Q: What does PET-MAD-S 1.6 (machine-learned potential) give for orthorhombic PtPdSi₂ in Pmn2₁ (-1% uniaxial strain along [010])?
A: The atomic volume is 14.9 Å³/atom.

Task: estimate the SevenNet-l3i5 (machine-learned potential) result for monoclinic TaZrTi₂N₄ in C2/m.
Answer: atomic volume 10.5 Å³/atom

Task: estimate the PBE+D3(BJ) result for MgB2I8 in P-3m1.
Answer: atomic volume 39.2 Å³/atom

Task: estimate the DFT (PBEsol) result for orthorhombic CdCuZnTe₃ in Imm2 (+1% uniaxial strain along [010]).
Answer: atomic volume 28.6 Å³/atom

Task: estimate the rigid-ion Morse (force field) result for monoclinic SiO₂ in C2/c (remark: doubtful: it relaxed to a cell whose proportions differ from the given one's by over 8%).
Answer: atomic volume 13.3 Å³/atom
In experiments on it, the volume is 17.22 Å³/atom (diffraction).

Q: What does DFT (r2SCAN) give for Hf3TiCN3 in P4mm (+2% biaxial strain in the (110) plane)?
A: The atomic volume is 11.7 Å³/atom.

Q: What does vdW-DF-cx give for ZnSnN2 in P-6m2?
A: The atomic volume is 14.7 Å³/atom.

Q: What does PW91 give for orthorhombic WIrO₄ in Cmmm (-1.6% uniaxial strain along [010])?
A: The atomic volume is 11.2 Å³/atom.

Q: What does rev-vdW-DF2 give for Ga4Se3Te3 in C2/m?
A: The atomic volume is 24.4 Å³/atom.

Task: estimate the DFT (PBEsol) result for monoclinic Fe₂RuNi in P2/m.
Answer: atomic volume 11.4 Å³/atom

Q: What does DFT (PBEsol) give for orthorhombic ordered NiP₀.₅As₀.₅ in Amm2 (-0.5% biaxial strain in the (001) plane)?
A: The atomic volume is 13.0 Å³/atom.

Task: estimate the GFN1-xTB (tight binding) result for AlB3N4 in Pmm2 (remark: doubtful: it relaxed to a cell whose proportions differ from the given one's by over 8%).
Answer: atomic volume 11.5 Å³/atom